First-principles data

Q: What does vdW-DF-cx give for FeKF₆ in R3̄ (at the lattice parameters of KOsF₆)?
A: The total magnetic moment per atom is 0.4 μ_B/atom.

Q: What does LDA (VWN) give for fct PtCo?
A: The total magnetic moment per atom is 1.1 μ_B/atom.
Measurements on it find a net moment of 1.2 μB/atom.

Task: estimate the LDA result for Fe5Ga in C2/m (spins ferromagnetic).
Answer: total magnetic moment per atom 1.6 μ_B/atom

Task: estimate the WC result for MnSn2 in I4/mcm.
Answer: total magnetic moment per atom 0.7 μ_B/atom